Computed values

Experiment gives ThAs (Fm-3m) a volume of 26.62 Å³/atom (diffraction). With DFT (PBE), we obtain for ThAs (#225) a volume per atom of 27.1 Å3/atom.